Computed values

According to DFT (r2SCAN), Sr3CdIrO6 (R-3c) (calculated at 600 K) has a frequency below which heat is carried (50%) of 59 cm-1 and a frequency below which heat is carried (90%) of 186 cm-1.
At the r2SCAN+SOC level, p-type transport in ordered Ba3As0.5P1.5 (R3) (remark: The undoped crystal's own electrons and holes change the coefficient by 10 μV/K or more up to 10¹⁸ per cm³ at 900 K, and the second set's often at heavier doping and lower temperature too. Those values hang on the gap, and on giving electrons and holes the same relaxation time. r2SCAN usually makes a gap too narrow. HSE06 gives these bands a gap of 1.43 eV) shows a Seebeck coefficient at 600 K (doping 1e+18 per cm³) of 774 μV/K, a Seebeck coefficient at 600 K (doping 1e+19 per cm³) of 576 μV/K, a Seebeck coefficient at 600 K (doping 1e+20 per cm³) of 378 μV/K and a Seebeck coefficient at 600 K (doping 1e+21 per cm³) of 183 μV/K.
According to DFT (r2SCAN), Ag2PdCr2S6 (C2/m) (calculated at 600 K) has a cubic forces at classical thermal displacements percent of harmonic of 24, a four phonon percent of heat carrying phonons scattering of 25 and a tunnelling percent of conductivity of 8.
According to r2SCAN+SOC, Ag2Sc2ZrS6 (P-31m) (remark: The undoped crystal's own electrons and holes change the coefficient by 10 μV/K or more up to 10¹⁸ per cm³ at 900 K, and the second set's often at heavier doping and lower temperature too. Those values hang on the gap, and on giving electrons and holes the same relaxation time. r2SCAN usually makes a gap too narrow. HSE06 gives these bands a gap of 1.69 eV) has a undoped carriers of each sign (600 K) of 3.8e+15 per cm³ and a undoped carriers of each sign (900 K) of 2.8e+17 per cm³.
At the r2SCAN+SOC level, electrons in the conduction band of Pb4Zr3TiO12 (Cm) shows a Seebeck coefficient at 600 K (doping 1e+18 per cm³) of -573 μV/K, a Seebeck coefficient at 600 K (doping 1e+19 per cm³) of -378 μV/K, a Seebeck coefficient at 600 K (doping 1e+20 per cm³) of -206 μV/K and a Seebeck coefficient at 600 K (doping 1e+21 per cm³) of -85 μV/K.
According to HSE06+SOC, electrons in the conduction band of Tl2PbZrS4 (C2/c) has a highest power factor over relaxation time (with a coefficient of at least 100 microvolt per K, 300 K) of 2.5 ×10¹⁰ W/(m K² s) and a highest power factor over relaxation time (with a coefficient of at least 100 microvolt per K, 600 K) of 7.2 ×10¹⁰ W/(m K² s).
According to r2SCAN+rVV10 and r2SCAN, CdAs2 (I4_122) has an electron Frohlich coupling of 0.414, an electron polaron binding of 5.6 meV, an electron polaron mass of 0.24 m_e, a hole Frohlich coupling of 0.373, a hole polaron binding of 5.1 meV and a hole polaron mass of 0.22 m_e.
According to DFT (r2SCAN), Cu2CoSiS4 (I-42m) (calculated at 300 K) has a median free path (heat carriers) of 160 nm, a median speed (heat carriers) of 2.8 km/s and a median lifetime (heat carriers) of 48 ps.
According to DFT (r2SCAN), Cs2Th(AsO4)2 (I4_1/amd) (remark: has imaginary modes) has an electronic permittivity of 2.91, a refractive index of 1.71, a birefringence of 0.019, a reflectance below the gap of 0.068, an electronic polarisability of 23.4 Å³ per formula unit and a highest polar longitudinal frequency of 880 cm-1.
According to r2SCAN and PBEsol+U, MgScCrS4 (Imma) has a highest polar longitudinal frequency of 413 cm-1.
At the r2SCAN+rVV10 level, γ-In2Se3 (calculated at 600 K) shows a frequency below which heat is carried (50%) of 21 cm-1 and a frequency below which heat is carried (90%) of 37 cm-1.
According to r2SCAN+rVV10 and r2SCAN, defect chalcopyrite HgIn2Te4 (remark: signs depend on the cell's orientation) has a piezoelectric stress coefficient (e14) of 0.20 C/m², a piezoelectric stress coefficient (e15) of -0.01 C/m², a piezoelectric stress coefficient (e31) of 0.01 C/m² and a piezoelectric stress coefficient (e36) of 0.23 C/m².
At the HSE06+SOC level, electrons in the conduction band of NaCl-type SnS shows a highest power factor over relaxation time (with a coefficient of at least 100 microvolt per K, 900 K) of 57 ×10¹⁰ W/(m K² s).
At the r2SCAN+U level, CuCoPdO4 (Imma) shows a mean phonon frequency (Cu) of 146 cm-1, a mean phonon frequency (Co) of 337 cm-1, a mean phonon frequency (Pd) of 262 cm-1 and a mean phonon frequency (O) of 494 cm-1.
According to DFT (r2SCAN), RhSi (Pnma) has a vibrational free energy (50 K) of 46 meV/atom, a vibrational free energy (100 K) of 45 meV/atom, a vibrational free energy (200 K) of 33 meV/atom, a vibrational free energy (298 K) of 12 meV/atom, a vibrational free energy (600 K) of -92 meV/atom and a vibrational free energy (1000 K) of -289 meV/atom.
According to DFT (r2SCAN), Ta2Ru3Sn2 (R3m) (remark: signs depend on the cell's orientation) has a Pockels coefficient (r33) of -2.32 pm/V, a Pockels coefficient (r51) of 1.06 pm/V, a Pockels coefficient (r13) of 0.45 pm/V and a Pockels coefficient (r22) of 0.14 pm/V.
According to DFT (r2SCAN), Nb2Ru3Ge2 (R3m) has a static dielectric constant of 55.8.
According to DFT (r2SCAN), Ag2Ga2SeS3 (C2) (remark: signs depend on the cell's orientation) has a Pockels coefficient (r32) of -2.83 pm/V, a Pockels coefficient (r43) of -2.59 pm/V, a Pockels coefficient (r12) of 2.38 pm/V, a Pockels coefficient (r52) of -2.04 pm/V, a Pockels coefficient (r61) of 2.04 pm/V and a Pockels coefficient (r41) of -1.98 pm/V.
According to r2SCAN+rVV10 and r2SCAN, BaCu2SnSe4 (Ama2) (remark: signs depend on the cell's orientation) has a piezoelectric strain coefficient (d15) of -2.3 pC/N, a piezoelectric strain coefficient (d24) of -2.3 pC/N, a piezoelectric strain coefficient (d31) of 3.0 pC/N, a piezoelectric strain coefficient (d32) of -6.8 pC/N and a piezoelectric strain coefficient (d33) of 0.2 pC/N.
At the r2SCAN+rVV10 level, Ba4O3 (P-43m) (at 300 K) shows a cubic forces at classical thermal displacements percent of harmonic of 25, a four phonon percent of heat carrying phonons scattering of 7 and a tunnelling percent of conductivity of 2.
At the DFT (r2SCAN) level, Mo6Ni6C (Fd-3m) shows a highest phonon frequency of 568 cm-1, a mean phonon frequency of 230 cm-1, a Debye temperature of the mean phonon frequency of 441 K, a widest phonon gap of 211 cm-1, a zero point energy of 42.7 meV/atom and an isochoric specific heat at 298 K of 0.307 J/(g K). In the lab, it shows a Debye temperature of 504 K (calorimetric, T^3 term of low-temperature specific heat).
According to r2SCAN+U, InGaVF6 (P312) has a magnetic moment of 0.00 μB per atom.
At the r2SCAN+rVV10 level, Rb6Au2I3Br (C2/m) shows a volume of 44.4 Å³ per atom.
At the DFT (r2SCAN) level, Na2BO2(OH) (Pnma) shows a mean phonon frequency (Na) of 193 cm-1, a mean phonon frequency (H) of 1665 cm-1, a mean phonon frequency (B) of 896 cm-1 and a mean phonon frequency (O) of 461 cm-1.
At the DFT (r2SCAN) level, beta-PrZnPO (R-3m) (at 300 K) shows a lattice thermal conductivity (a) of 12 W/(m K), a lattice thermal conductivity (b) of 12 W/(m K) and a lattice thermal conductivity (c) of 6.3 W/(m K).
At the r2SCAN+SOC level, p-type transport in AgPdRhO4 (Imma) (remark: The undoped crystal's own electrons and holes change the coefficient by 10 μV/K or more up to 10¹⁸ per cm³ at 300 K, up to 10²⁰ at 600 K and up to 10²¹ at 900 K, and the second set's often at heavier doping and lower temperature too. Those values, of which some even have their sign reversed, hang on the gap, and on giving electrons and holes the same relaxation time. r2SCAN usually makes a gap too narrow. HSE06 gives these bands a gap of 1.21 eV) shows a Seebeck coefficient at 300 K (doping 1e+18 per cm³) of 350 μV/K, a Seebeck coefficient at 300 K (doping 1e+19 per cm³) of 469 μV/K, a Seebeck coefficient at 300 K (doping 1e+20 per cm³) of 279 μV/K and a Seebeck coefficient at 300 K (doping 1e+21 per cm³) of 114 μV/K.
At the r2SCAN+SOC level, electrons in the conduction band of ordered BaTe0.5Se0.5 (Pmmn) shows a Seebeck coefficient at 900 K (doping 1e+18 per cm³) of -637 μV/K, a Seebeck coefficient at 900 K (doping 1e+19 per cm³) of -439 μV/K, a Seebeck coefficient at 900 K (doping 1e+20 per cm³) of -246 μV/K and a Seebeck coefficient at 900 K (doping 1e+21 per cm³) of -87 μV/K.
According to r2SCAN+U, SrCo2(AsO4)2 (P-1) has an isochoric specific heat at 298 K of 0.504 J/(g K).
At the r2SCAN+rVV10 level, BN (P-6m2) (remark: without LO-TO splitting) shows a highest zone-center phonon of 1375 cm⁻¹. When BN (hexagonal, AA' stacking, P63/mmc) is measured, the highest zone-centre phonon is 1366 cm⁻¹ (Raman spectroscopy).
At the r2SCAN+rVV10 level, Rb8I4Br3Cl (R-3m) shows a highest phonon frequency of 128 cm-1, a highest longitudinal phonon frequency at gamma of 128 cm-1, a mean phonon frequency of 70 cm-1, a Debye temperature of the mean phonon frequency of 134 K, a widest phonon gap of 0 cm-1 and a zero point energy of 13.0 meV/atom.
At the HSE06+SOC level, electrons in the conduction band of Ba3WO6 (C2/m) shows a Seebeck coefficient at 300 K (doping 1e+18 per cm³) of -472 μV/K, a Seebeck coefficient at 300 K (doping 1e+19 per cm³) of -278 μV/K, a Seebeck coefficient at 300 K (doping 1e+20 per cm³) of -117 μV/K and a Seebeck coefficient at 300 K (doping 1e+21 per cm³) of -57 μV/K.
According to r2SCAN+rVV10, α-CsCl (Pm-3m) (calculated at 300 K) has a cubic forces at classical thermal displacements percent of harmonic of 27, a four phonon percent of heat carrying phonons scattering of 22 and a tunnelling percent of conductivity of 3.